DFT results

Measurements on unstrained InGaO3 (β-Ga2O3 type, C2/m) find a band gap of 3.3 eV (approximate). We ran PBEsol on hexagonal InGaO3 (P63/mmc) (+1.6% biaxial strain in the (11-20) plane, other dimensions held) and found that its computed band gap is 1.24 eV.
We ran PBEsol on scheelite SrWO4 (I41/a) and found that its computed band gap is 4.44 eV.
We ran vdW-DF-cx on AgAu2TeSe3I (Cm) and found that its computed band gap is 0.62 eV.
When YMg₃Pt₄Sb₄ (P4̄3m, #215) is calculated with TPSS, the computed band gap is 0.00 eV.
We ran r2SCAN on Hf₃Ti₂In (Cmmm, #65) and found that its computed band gap is 0.00 eV.
We ran HISS on LaCuAs (P6₃/mmc, #194) (on the lattice of LaAgAs) and found that its computed band gap is 0.00 eV.
We ran ωB97X on Ag₃Al₂GaO₆ (C2/m, #12) and found that its computed band gap is 7.69 eV.
Measurements on RuTe2 (Pa-3) find a band gap of 0.39 eV (single crystal, optical absorption). We ran HSE06 on cubic RuTe₂ and found that its computed band gap is 0.75 eV.